Calculated properties

Formula & Symmetry & Case & Functional & Remark & Result & expt. \\
\hline
Ta$_{2}$Nb$_{3}$N$_{5}$ & C2/m & P = 2 GPa & DFT (r2SCAN) & - & longest center-to-vertex distance in the N coordination polyhedron 2.264 angstrom; volumetric strain -0.617 % & - \\
hexagonal InGaO$_{3}$ & P6$_{3}$/mmc & - & DFT (PBE) & - & reciprocal of the direction-averaged inverse hole effective mass 1.598 m0 & - \\
Ti$_{4}$Fe$_{2}$CN & P$\bar{3}$m1 & - & DFT (PBE) & - & total magnetic moment per atom 0.2 μB per atom & - \\
β-TiPt & - & - & PW91 & - & density of states N(E) averaged over approximately E$_{F}$ ± 0.2 eV 1.421 states/eV per atom; mean Fermi speed 3.889 10⁵ m/s & - \\
alpha-Cs$_{3}$Sb$_{2}$Cl$_{9}$ & P321 & -1.5% isotropic strain within the (11$\bar{2}$0) plane & SevenNet-0+D3(BJ) (machine-learned potential) & - & volume per atom 33 Å³ per atom & unstrained Cs3Sb2Cl9 (P321): volume 33.68 Å³/atom (diffraction) \\
CsCl-type AuMg & - & uniaxially strained by +1.2% along [001] & EAM (force field) & - & lowest zone-centre optic mode frequency (negative when imaginary) 254.0 cm^-1 & - \\
Ga$_{6}$P$_{2}$AsSb$_{3}$ & Pm & -1.6% isotropic strain within the (001) plane & DFT (PBEsol) & - & unit-cell edge length a 7.009 angstrom; length of lattice vector b 4.047 angstrom; c-axis length 10.15 angstrom; density 5.307 g/cm³; ⟨d$_{NN}$⟩ 2.447 angstrom; shortest bond length from P to its first coordination sphere 2.367 angstrom & - \\
Ge$_{2}$In$_{2}$S$_{5}$ & - & sheet & hybrid DFT (HSE06) & - & calculated bandgap 1.1 eV & - \\
Ta$_{2}$SSe$_{3}$ & R3m & -3% isotropic strain within the (0001) plane & PBE+D3(BJ) & - & volume per atom 20 Å³ per atom & - \\
CuTaS$_{3}$ & Pnma & -1% isotropic strain within the (001) plane & r²SCAN0 & doubtful: the step to a band edge, which was taken from another method's bands, may not hold here & calculated bandgap 1.9 eV & CuTaS3 (Pnma): optical gap 1.0 eV (roughly, at an unstated temperature, by diffuse reflectance, on a powder) \\
CaCNi$_{3}$ & Pm$\bar{3}$m & - & r²SCAN+rVV10 & - & density of states N(E) averaged over approximately E$_{F}$ ± 0.2 eV 0.470 states/eV per atom; spin polarisation near the Fermi level -14.10 %; largest single-site spin moment (m$_{max}$) 0.576 μB & - \\
GaAlB$_{2}$N$_{4}$ & P3m1 & - & PET-MAD-S 1.6 (machine-learned potential) & - & volume per atom 8 Å³ per atom & - \\
FeSb & P63/mmc & spins alternating (10-10) planes & WC & - & total magnetic moment per atom 0.0 μB per atom & - \\
zinc-blende ZrC & F$\bar{4}$3m & - & DFT (r2SCAN) & - & volume per atom 16 Å³ per atom & ZrC (Fm-3m): volume 12.98 Å³/atom (298 K, diffraction) \\
KF & Fm-3m & - & PBE+D3 & - & volume per atom 19 Å³ per atom & volume 19.11 Å³/atom (diffraction) \\
CuZnO2 & P-4m2 & - & DFT (PBEsol) & - & elastic stiffness coefficient c$_{12}$ 89.74 GPa; elastic stiffness coefficient c$_{13}$ 140.1 GPa; elastic stiffness coefficient c$_{33}$ 185.8 GPa; elastic stiffness coefficient c$_{44}$ 47.72 GPa; largest single-site spin moment (m$_{max}$) 0.460 μB; ν (Hill average) 0.407 & - \\
SrBaTi2O6 & P4/mmm & -1% biaxial strain in the (001) plane & DFT (PBEsol) & - & energy difference ΔE with respect to the unstrained lattice 2.915 meV atom⁻¹; mean in-plane stress σ$_{∥}$ (positive = tensile) -3.939 GPa & - \\
zinc-blende ZnSe & - & uniaxial strain ∥ [111]: +2%, transverse dimensions constant & DFT (PBE) & - & energy difference ΔE with respect to the unstrained lattice 3.613 meV atom⁻¹; uniaxial stress σ (positive in tension) 1.903 GPa & - \\
GeSi3 & P-4m2 & -1% biaxial strain in the (100) plane & PET-MAD-S 1.6 (machine-learned potential) & - & volume per atom 20 Å³ per atom & - \\
LaAgO$_{2}$ & R$\bar{3}$m & - & DFT (PBEsol) & without LO-TO splitting & ω$_{max}$(Γ) 580 cm^-1 & - \\
YScAlN$_{3}$ & Amm2 & - & PBE0 & - & calculated bandgap 2.2 eV & - \\
Nb2O5 & Pmmn & - & DFT (r2SCAN) & without LO-TO splitting & ω$_{max}$(Γ) 977 cm^-1 & Nb2O5 (H, P2/m): highest zone-centre phonon 995 cm⁻¹ (298 K) \\
Sc$_{4}$InAl$_{2}$GaN$_{8}$ & P2/m & uniaxially strained by -1% along [010] & DFT (PBEsol) & - & reciprocal of the direction-averaged inverse hole effective mass 0.273 m0; energy difference ΔE with respect to the unstrained lattice 1.297 meV atom⁻¹; uniaxial stress σ (positive in tension) -4.019 GPa & - \\
Zn$_{2}$GeSiN$_{4}$ & P2$_{1}$ & (100) biaxial strain, ε$_{∥}$ = +4.5%, ε$_{⊥}$ = 0 & DFT (PBE) & - & energy difference ΔE with respect to the unstrained lattice 54.13 meV atom⁻¹; mean in-plane stress σ$_{∥}$ (positive = tensile) 15.78 GPa & - \\
CuInGeSe$_{4}$ & I$\bar{4}$ & -1% isotropic strain within the (001) plane & DFT (r2SCAN) & - & energy difference ΔE with respect to the unstrained lattice 0.700 meV atom⁻¹; mean in-plane stress σ$_{∥}$ (positive = tensile) -0.403 GPa & - \\
Fe$_{3}$Co$_{2}$Ni & Cmmm & +3% isotropic strain within the (001) plane & DFT (PBE) & - & density of states N(E) averaged over approximately E$_{F}$ ± 0.2 eV 1.150 states/eV per atom; spin polarisation near the Fermi level -73.78 %; largest single-site spin moment (m$_{max}$) 2.765 μB; energy difference ΔE with respect to the unstrained lattice 2.811 meV atom⁻¹; mean in-plane stress σ$_{∥}$ (positive = tensile) 1.023 GPa & - \\
InSc$_{3}$N$_{4}$ & Pmm2 & +2% isotropic strain within the (001) plane & DFT (r2SCAN) & - & longest center-to-vertex distance in the Sc coordination polyhedron 2.322 angstrom; out-of-plane strain normal to (001) -2.322 % & - \\
PdPt$_{2}$NiSi$_{4}$ & Pm & P = 8 GPa & DFT (PBEsol) & - & volume per atom 14 Å³ per atom & - \\
AlCd2NbS6 & R3 & - & DFT (PBE) & - & volume per atom 22 Å³ per atom & - \\
Ca3In2As4 & Pnnm & +3% biaxial strain in the (010) plane & DFT (PBEsol) & - & unit-cell edge length a 6.713 angstrom; length of lattice vector b 15.74 angstrom; c-axis length 4.456 angstrom; density 4.583 g/cm³; ⟨d$_{NN}$⟩ 2.790 angstrom; shortest bond length from As to its first coordination sphere 2.673 angstrom & Ca3In2As4 (Pnnm): a = 6.595 Å (crystal structure determination, on the paper's own axes); unstrained Ca3In2As4 (orthorhombic): density 4.69 g/cm³ (calculated from X-ray cell) \\
NaGdGa$_{6}$ & P4/mmm & - & MACE-MPA-0 (machine-learned potential) & - & E$_{f}$ -0.3 eV atom⁻¹ & - \\
hollandite RbRu$_{4}$O$_{8}$ & - & +1.2% isotropic strain within the (001) plane & PET-OMAD-S (machine-learned potential) & - & energy difference ΔE with respect to the unstrained lattice 2.215 meV atom⁻¹; mean in-plane stress σ$_{∥}$ (positive = tensile) 2.478 GPa & - \\